β-Li₅AlO₄ was studied in r2SCAN meta-GGA, where its r2SCAN-BTE κl ∥ a at 300 K equals 10.39 W m⁻¹ K⁻¹, its κph(300 K) parallel to b from the Peierls–Boltzmann equation at the r²SCAN level equals 7.70 W m⁻¹ K⁻¹, its phonon thermal conductivity along the c axis at 300 K from r2SCAN Boltzmann transport calculations equals 9.12 W m⁻¹ K⁻¹, its cutoff MFP giving half of the total lattice thermal conductivity at 300 K by the BTE with the r2SCAN meta-GGA equals 25.3 nm, its isotopically pure average lattice thermal conductivity at 300 K (r2SCAN, BTE) equals 9.15 W m⁻¹ K⁻¹ and its four-phonon (4ph) share of scattering among the phonons responsible for heat transport at 300 K from the Peierls–Boltzmann equation in r2SCAN equals 5.5 %. Within r2SCAN meta-GGA, Cu₂GaAlSe₂S₂ (space group C2) is found to have a r2SCAN-BTE κl ∥ a at 300 K of 6.08 W m⁻¹ K⁻¹, a κph(300 K) parallel to b from the Peierls–Boltzmann equation at the r²SCAN level of 6.21 W m⁻¹ K⁻¹, a phonon thermal conductivity along the c axis at 300 K from r2SCAN Boltzmann transport calculations of 6.79 W m⁻¹ K⁻¹, a cutoff MFP giving half of the total lattice thermal conductivity at 300 K by the BTE with the r2SCAN meta-GGA of 166.7 nm, an isotopically pure average lattice thermal conductivity at 300 K (r2SCAN, BTE) of 6.41 W m⁻¹ K⁻¹ and a four-phonon (4ph) share of scattering among the phonons responsible for heat transport at 300 K from the Peierls–Boltzmann equation in r2SCAN of 13.2 %. RbSbBrF3 (space group P-1) was studied in r2SCAN+rVV10, where its r2SCAN-BTE κl ∥ a at 300 K equals 0.77 W m⁻¹ K⁻¹, its κph(300 K) parallel to b from the Peierls–Boltzmann equation at the r²SCAN level equals 0.62 W m⁻¹ K⁻¹, its phonon thermal conductivity along the c axis at 300 K from r2SCAN Boltzmann transport calculations equals 0.64 W m⁻¹ K⁻¹, its cutoff MFP giving half of the total lattice thermal conductivity at 300 K by the BTE with the r2SCAN meta-GGA equals 3.7 nm, its isotopically pure average lattice thermal conductivity at 300 K (r2SCAN, BTE) equals 0.66 W m⁻¹ K⁻¹ and its four-phonon (4ph) share of scattering among the phonons responsible for heat transport at 300 K from the Peierls–Boltzmann equation in r2SCAN equals 17.2 %. K₂NaAlP₂ (space group Ibam) was studied in r2SCAN meta-GGA, where its r2SCAN-BTE κl ∥ a at 300 K equals 2.65 W m⁻¹ K⁻¹, its κph(300 K) parallel to b from the Peierls–Boltzmann equation at the r²SCAN level equals 1.65 W m⁻¹ K⁻¹, its phonon thermal conductivity along the c axis at 300 K from r2SCAN Boltzmann transport calculations equals 3.84 W m⁻¹ K⁻¹, its cutoff MFP giving half of the total lattice thermal conductivity at 300 K by the BTE with the r2SCAN meta-GGA equals 22.9 nm, its isotopically pure average lattice thermal conductivity at 300 K (r2SCAN, BTE) equals 2.72 W m⁻¹ K⁻¹ and its four-phonon (4ph) share of scattering among the phonons responsible for heat transport at 300 K from the Peierls–Boltzmann equation in r2SCAN equals 8.7 %. In2GeTe (space group I-42d) was studied in r2SCAN meta-GGA, where its r2SCAN-BTE κl ∥ a at 300 K equals 5.72 W m⁻¹ K⁻¹, its κph(300 K) parallel to b from the Peierls–Boltzmann equation at the r²SCAN level equals 5.72 W m⁻¹ K⁻¹, its phonon thermal conductivity along the c axis at 300 K from r2SCAN Boltzmann transport calculations equals 5.18 W m⁻¹ K⁻¹, its cutoff MFP giving half of the total lattice thermal conductivity at 300 K by the BTE with the r2SCAN meta-GGA equals 101.9 nm, its isotopically pure average lattice thermal conductivity at 300 K (r2SCAN, BTE) equals 5.61 W m⁻¹ K⁻¹ and its four-phonon (4ph) share of scattering among the phonons responsible for heat transport at 300 K from the Peierls–Boltzmann equation in r2SCAN equals 20.1 %. Within r2SCAN meta-GGA, K2SiAs2 (space group Ibam) is found to have a r2SCAN-BTE κl ∥ a at 300 K of 1.12 W m⁻¹ K⁻¹, a κph(300 K) parallel to b from the Peierls–Boltzmann equation at the r²SCAN level of 0.87 W m⁻¹ K⁻¹, a phonon thermal conductivity along the c axis at 300 K from r2SCAN Boltzmann transport calculations of 2.80 W m⁻¹ K⁻¹, a cutoff MFP giving half of the total lattice thermal conductivity at 300 K by the BTE with the r2SCAN meta-GGA of 16.6 nm, an isotopically pure average lattice thermal conductivity at 300 K (r2SCAN, BTE) of 1.62 W m⁻¹ K⁻¹ and a four-phonon (4ph) share of scattering among the phonons responsible for heat transport at 300 K from the Peierls–Boltzmann equation in r2SCAN of 12.0 %. Within r2SCAN meta-GGA, Cu₂Ga₂Se₃S (space group C2) is found to have a r2SCAN-BTE κl ∥ a at 300 K of 7.38 W m⁻¹ K⁻¹, a κph(300 K) parallel to b from the Peierls–Boltzmann equation at the r²SCAN level of 6.89 W m⁻¹ K⁻¹, a phonon thermal conductivity along the c axis at 300 K from r2SCAN Boltzmann transport calculations of 6.77 W m⁻¹ K⁻¹, a cutoff MFP giving half of the total lattice thermal conductivity at 300 K by the BTE with the r2SCAN meta-GGA of 177.1 nm, an isotopically pure average lattice thermal conductivity at 300 K (r2SCAN, BTE) of 7.11 W m⁻¹ K⁻¹ and a four-phonon (4ph) share of scattering among the phonons responsible for heat transport at 300 K from the Peierls–Boltzmann equation in r2SCAN of 12.0 %. Al₂Se₃ (space group Cc) was studied in r2SCAN meta-GGA, where its r2SCAN-BTE κl ∥ a at 300 K equals 4.97 W m⁻¹ K⁻¹, its κph(300 K) parallel to b from the Peierls–Boltzmann equation at the r²SCAN level equals 4.18 W m⁻¹ K⁻¹, its phonon thermal conductivity along the c axis at 300 K from r2SCAN Boltzmann transport calculations equals 6.97 W m⁻¹ K⁻¹, its cutoff MFP giving half of the total lattice thermal conductivity at 300 K by the BTE with the r2SCAN meta-GGA equals 84.8 nm, its isotopically pure average lattice thermal conductivity at 300 K (r2SCAN, BTE) equals 5.33 W m⁻¹ K⁻¹ and its four-phonon (4ph) share of scattering among the phonons responsible for heat transport at 300 K from the Peierls–Boltzmann equation in r2SCAN equals 12.0 %. Within r2SCAN meta-GGA, Ga₂GeS (space group I-42d) is found to have a r2SCAN-BTE κl ∥ a at 300 K of 9.36 W m⁻¹ K⁻¹, a κph(300 K) parallel to b from the Peierls–Boltzmann equation at the r²SCAN level of 9.36 W m⁻¹ K⁻¹, a phonon thermal conductivity along the c axis at 300 K from r2SCAN Boltzmann transport calculations of 9.29 W m⁻¹ K⁻¹, a cutoff MFP giving half of the total lattice thermal conductivity at 300 K by the BTE with the r2SCAN meta-GGA of 108.0 nm, an isotopically pure average lattice thermal conductivity at 300 K (r2SCAN, BTE) of 9.50 W m⁻¹ K⁻¹ and a four-phonon (4ph) share of scattering among the phonons responsible for heat transport at 300 K from the Peierls–Boltzmann equation in r2SCAN of 7.8 %. Ca₂ZrO₄ (space group P4₁22) was studied in r2SCAN meta-GGA, where its r2SCAN-BTE κl ∥ a at 300 K equals 8.93 W m⁻¹ K⁻¹, its κph(300 K) parallel to b from the Peierls–Boltzmann equation at the r²SCAN level equals 8.93 W m⁻¹ K⁻¹, its phonon thermal conductivity along the c axis at 300 K from r2SCAN Boltzmann transport calculations equals 9.91 W m⁻¹ K⁻¹, its cutoff MFP giving half of the total lattice thermal conductivity at 300 K by the BTE with the r2SCAN meta-GGA equals 85.3 nm, its isotopically pure average lattice thermal conductivity at 300 K (r2SCAN, BTE) equals 9.35 W m⁻¹ K⁻¹ and its four-phonon (4ph) share of scattering among the phonons responsible for heat transport at 300 K from the Peierls–Boltzmann equation in r2SCAN equals 2.4 %. Na₂ZnS₂ (space group Ibam) was studied in r2SCAN meta-GGA, where its r2SCAN-BTE κl ∥ a at 300 K equals 1.75 W m⁻¹ K⁻¹, its κph(300 K) parallel to b from the Peierls–Boltzmann equation at the r²SCAN level equals 1.19 W m⁻¹ K⁻¹, its phonon thermal conductivity along the c axis at 300 K from r2SCAN Boltzmann transport calculations equals 1.22 W m⁻¹ K⁻¹, its cutoff MFP giving half of the total lattice thermal conductivity at 300 K by the BTE with the r2SCAN meta-GGA equals 11.6 nm, its isotopically pure average lattice thermal conductivity at 300 K (r2SCAN, BTE) equals 1.39 W m⁻¹ K⁻¹ and its four-phonon (4ph) share of scattering among the phonons responsible for heat transport at 300 K from the Peierls–Boltzmann equation in r2SCAN equals 20.5 %. Within r2SCAN meta-GGA, Sr₅Bi₂O₂ (space group P4/mmm) is found to have a r2SCAN-BTE κl ∥ a at 300 K of 2.27 W m⁻¹ K⁻¹, a κph(300 K) parallel to b from the Peierls–Boltzmann equation at the r²SCAN level of 2.27 W m⁻¹ K⁻¹, a phonon thermal conductivity along the c axis at 300 K from r2SCAN Boltzmann transport calculations of 1.93 W m⁻¹ K⁻¹, a cutoff MFP giving half of the total lattice thermal conductivity at 300 K by the BTE with the r2SCAN meta-GGA of 10.9 nm, an isotopically pure average lattice thermal conductivity at 300 K (r2SCAN, BTE) of 2.16 W m⁻¹ K⁻¹ and a four-phonon (4ph) share of scattering among the phonons responsible for heat transport at 300 K from the Peierls–Boltzmann equation in r2SCAN of 9.6 %. ordered Mg₀.₅Zn₀.₅Te (space group Pmn2₁) was studied in r2SCAN+rVV10, where its r2SCAN-BTE κl ∥ a at 300 K equals 11.95 W m⁻¹ K⁻¹, its κph(300 K) parallel to b from the Peierls–Boltzmann equation at the r²SCAN level equals 10.35 W m⁻¹ K⁻¹, its phonon thermal conductivity along the c axis at 300 K from r2SCAN Boltzmann transport calculations equals 10.63 W m⁻¹ K⁻¹, its cutoff MFP giving half of the total lattice thermal conductivity at 300 K by the BTE with the r2SCAN meta-GGA equals 269.7 nm, its isotopically pure average lattice thermal conductivity at 300 K (r2SCAN, BTE) equals 11.33 W m⁻¹ K⁻¹ and its four-phonon (4ph) share of scattering among the phonons responsible for heat transport at 300 K from the Peierls–Boltzmann equation in r2SCAN equals 18.0 %. Within r2SCAN meta-GGA, La₃Sc₅O₁₂ (space group Ia-3d) is found to have a r2SCAN-BTE κl ∥ a at 300 K of 3.76 W m⁻¹ K⁻¹, a κph(300 K) parallel to b from the Peierls–Boltzmann equation at the r²SCAN level of 3.76 W m⁻¹ K⁻¹, a phonon thermal conductivity along the c axis at 300 K from r2SCAN Boltzmann transport calculations of 3.76 W m⁻¹ K⁻¹, a cutoff MFP giving half of the total lattice thermal conductivity at 300 K by the BTE with the r2SCAN meta-GGA of 77.6 nm, an isotopically pure average lattice thermal conductivity at 300 K (r2SCAN, BTE) of 3.78 W m⁻¹ K⁻¹ and a four-phonon (4ph) share of scattering among the phonons responsible for heat transport at 300 K from the Peierls–Boltzmann equation in r2SCAN of 4.2 %. zircon (ZrSiO₄) was studied in r2SCAN meta-GGA, where its r2SCAN-BTE κl ∥ a at 300 K equals 20.21 W m⁻¹ K⁻¹, its κph(300 K) parallel to b from the Peierls–Boltzmann equation at the r²SCAN level equals 20.21 W m⁻¹ K⁻¹, its phonon thermal conductivity along the c axis at 300 K from r2SCAN Boltzmann transport calculations equals 24.15 W m⁻¹ K⁻¹, its cutoff MFP giving half of the total lattice thermal conductivity at 300 K by the BTE with the r2SCAN meta-GGA equals 54.3 nm, its isotopically pure average lattice thermal conductivity at 300 K (r2SCAN, BTE) equals 21.94 W m⁻¹ K⁻¹ and its four-phonon (4ph) share of scattering among the phonons responsible for heat transport at 300 K from the Peierls–Boltzmann equation in r2SCAN equals 3.6 %. In the lab, it shows a thermal conductivity of 4.01 W/(m K) (zircon, single crystal, in the basal plane, 318.7 K, natural crystal with some impurity) and a thermal conductivity of 4.05 W/(m K) (zircon, single crystal, along c, 311 K, natural mineral, high vacuum apparatus). Mg₂ScCr₃S₈ (space group R-3m) was studied in r2SCAN+rVV10 (remark: without scattering by spins), where its r2SCAN-BTE κl ∥ a at 300 K equals 15.20 W m⁻¹ K⁻¹, its κph(300 K) parallel to b from the Peierls–Boltzmann equation at the r²SCAN level equals 15.20 W m⁻¹ K⁻¹, its phonon thermal conductivity along the c axis at 300 K from r2SCAN Boltzmann transport calculations equals 15.74 W m⁻¹ K⁻¹, its isotopically pure average lattice thermal conductivity at 300 K (r2SCAN, BTE) equals 15.55 W m⁻¹ K⁻¹ and its phonon thermal conductivity κph in the direction where it is highest, from the Boltzmann equation with r2SCAN at 300 K equals 15.74 W m⁻¹ K⁻¹. LuPtF7 (space group P21/c) was studied in r2SCAN meta-GGA, where its r2SCAN-BTE κl ∥ a at 300 K equals 2.33 W m⁻¹ K⁻¹, its κph(300 K) parallel to b from the Peierls–Boltzmann equation at the r²SCAN level equals 2.34 W m⁻¹ K⁻¹, its phonon thermal conductivity along the c axis at 300 K from r2SCAN Boltzmann transport calculations equals 2.47 W m⁻¹ K⁻¹, its cutoff MFP giving half of the total lattice thermal conductivity at 300 K by the BTE with the r2SCAN meta-GGA equals 21.5 nm, its isotopically pure average lattice thermal conductivity at 300 K (r2SCAN, BTE) equals 2.34 W m⁻¹ K⁻¹ and its four-phonon (4ph) share of scattering among the phonons responsible for heat transport at 300 K from the Peierls–Boltzmann equation in r2SCAN equals 11.0 %. MgHgSi₂P₄ (space group I-4) was studied in r2SCAN meta-GGA, where its r2SCAN-BTE κl ∥ a at 300 K equals 7.39 W m⁻¹ K⁻¹, its κph(300 K) parallel to b from the Peierls–Boltzmann equation at the r²SCAN level equals 7.39 W m⁻¹ K⁻¹, its phonon thermal conductivity along the c axis at 300 K from r2SCAN Boltzmann transport calculations equals 6.70 W m⁻¹ K⁻¹, its cutoff MFP giving half of the total lattice thermal conductivity at 300 K by the BTE with the r2SCAN meta-GGA equals 179.4 nm, its isotopically pure average lattice thermal conductivity at 300 K (r2SCAN, BTE) equals 7.26 W m⁻¹ K⁻¹ and its four-phonon (4ph) share of scattering among the phonons responsible for heat transport at 300 K from the Peierls–Boltzmann equation in r2SCAN equals 15.7 %. Within r2SCAN meta-GGA, scheelite-type BaWO₄ (space group I4₁/a) is found to have a r2SCAN-BTE κl ∥ a at 300 K of 2.63 W m⁻¹ K⁻¹, a κph(300 K) parallel to b from the Peierls–Boltzmann equation at the r²SCAN level of 2.63 W m⁻¹ K⁻¹, a phonon thermal conductivity along the c axis at 300 K from r2SCAN Boltzmann transport calculations of 2.22 W m⁻¹ K⁻¹, a cutoff MFP giving half of the total lattice thermal conductivity at 300 K by the BTE with the r2SCAN meta-GGA of 20.3 nm, an isotopically pure average lattice thermal conductivity at 300 K (r2SCAN, BTE) of 2.50 W m⁻¹ K⁻¹ and a four-phonon (4ph) share of scattering among the phonons responsible for heat transport at 300 K from the Peierls–Boltzmann equation in r2SCAN of 9.6 %. Experimentally, BaWO4 (I41/a) has a thermal conductivity of 2.324 W/(m K) (single crystal, in the basal plane, 323.15 K, laser flash diffusivity with measured specific heat and density) and a thermal conductivity of 2.26 W/(m K) (along c, at 323 K, by the laser flash method, on a single crystal). Within r2SCAN meta-GGA, Sc7Ru2Te2 (space group Imm2) (remark: without scattering by electrons or spins; metallic, and in good metals electrons carry most of the heat; the lattice part leaves out scattering by electrons, so may be too high) is found to have a r2SCAN-BTE κl ∥ a at 300 K of 2.17 W m⁻¹ K⁻¹, a κph(300 K) parallel to b from the Peierls–Boltzmann equation at the r²SCAN level of 1.66 W m⁻¹ K⁻¹, a phonon thermal conductivity along the c axis at 300 K from r2SCAN Boltzmann transport calculations of 1.80 W m⁻¹ K⁻¹, an isotopically pure average lattice thermal conductivity at 300 K (r2SCAN, BTE) of 1.89 W m⁻¹ K⁻¹ and a phonon thermal conductivity κph in the direction where it is highest, from the Boltzmann equation with r2SCAN at 300 K of 2.17 W m⁻¹ K⁻¹. Within r2SCAN meta-GGA, CuHgSI (space group Pna2₁) is found to have a r2SCAN-BTE κl ∥ a at 300 K of 0.41 W m⁻¹ K⁻¹, a κph(300 K) parallel to b from the Peierls–Boltzmann equation at the r²SCAN level of 0.30 W m⁻¹ K⁻¹, a phonon thermal conductivity along the c axis at 300 K from r2SCAN Boltzmann transport calculations of 0.43 W m⁻¹ K⁻¹, a cutoff MFP giving half of the total lattice thermal conductivity at 300 K by the BTE with the r2SCAN meta-GGA of 10.1 nm, an isotopically pure average lattice thermal conductivity at 300 K (r2SCAN, BTE) of 0.38 W m⁻¹ K⁻¹ and a four-phonon (4ph) share of scattering among the phonons responsible for heat transport at 300 K from the Peierls–Boltzmann equation in r2SCAN of 31.7 %. Nd₃GaTe₂ (space group Immm) was studied in r2SCAN meta-GGA (remark: without scattering by electrons; metallic, and in good metals electrons carry most of the heat; the lattice part leaves out scattering by electrons, so may be too high), where its r2SCAN-BTE κl ∥ a at 300 K equals 11.98 W m⁻¹ K⁻¹, its κph(300 K) parallel to b from the Peierls–Boltzmann equation at the r²SCAN level equals 13.76 W m⁻¹ K⁻¹, its phonon thermal conductivity along the c axis at 300 K from r2SCAN Boltzmann transport calculations equals 10.75 W m⁻¹ K⁻¹, its isotopically pure average lattice thermal conductivity at 300 K (r2SCAN, BTE) equals 12.79 W m⁻¹ K⁻¹ and its phonon thermal conductivity κph in the direction where it is highest, from the Boltzmann equation with r2SCAN at 300 K equals 13.76 W m⁻¹ K⁻¹. Within r2SCAN+rVV10, Al₂BiAs (space group I-42d) is found to have a r2SCAN-BTE κl ∥ a at 300 K of 20.37 W m⁻¹ K⁻¹, a κph(300 K) parallel to b from the Peierls–Boltzmann equation at the r²SCAN level of 20.37 W m⁻¹ K⁻¹, a phonon thermal conductivity along the c axis at 300 K from r2SCAN Boltzmann transport calculations of 17.25 W m⁻¹ K⁻¹, a cutoff MFP giving half of the total lattice thermal conductivity at 300 K by the BTE with the r2SCAN meta-GGA of 365.3 nm, an isotopically pure average lattice thermal conductivity at 300 K (r2SCAN, BTE) of 19.33 W m⁻¹ K⁻¹ and a four-phonon (4ph) share of scattering among the phonons responsible for heat transport at 300 K from the Peierls–Boltzmann equation in r2SCAN of 10.6 %. Y₂Te₅ (space group Cmcm) was studied in r2SCAN+D4 (remark: without scattering by electrons; metallic, and in good metals electrons carry most of the heat; the lattice part leaves out scattering by electrons, so may be too high), where its r2SCAN-BTE κl ∥ a at 300 K equals 3.77 W m⁻¹ K⁻¹, its κph(300 K) parallel to b from the Peierls–Boltzmann equation at the r²SCAN level equals 0.56 W m⁻¹ K⁻¹, its phonon thermal conductivity along the c axis at 300 K from r2SCAN Boltzmann transport calculations equals 3.73 W m⁻¹ K⁻¹, its isotopically pure average lattice thermal conductivity at 300 K (r2SCAN, BTE) equals 2.74 W m⁻¹ K⁻¹ and its κ_lat along the highest-conductivity axis (T = 300 K, r2SCAN+rVV10) equals 3.8 W m⁻¹ K⁻¹.